Q: What does DFT (r2SCAN) give for Cr (Im-3m) (remark: doubtful)?
A: The C44 is 99.67 GPa, the VRH Poisson's ratio is 0.299, the longitudinal sound velocity vl (polycrystalline) is 7.739 km/s, the transverse wave speed cT in a polycrystalline solid is 4.141 km/s and the Debye temperature (elastic) is 615.2 K.
Experiment gives it a C44 of 99 GPa (bcc, 298 K), a Poisson's ratio of 0.21 (polycrystal, 295 K), a longitudinal speed of sound of 6850 m/s (A2 (bcc), 323 K), a transverse speed of sound of 4.03 km/s (polycrystal, 293 K) and a Debye temperature of 630 K (bcc).

Task: estimate the CHGNet 0.3.0+D3(BJ) (machine-learned potential) result for HfPtS4 (P2/m) (+3% biaxial (100) strain at constant perpendicular cell length) (remark: doubtful: it relaxed to a cell whose proportions differ from the given one's by over 8%).
Answer: ΔE vs. the undeformed cell 12.85 meV/atom and average in-plane stress (σxx + σyy)/2 (tensile > 0) 3.287 GPa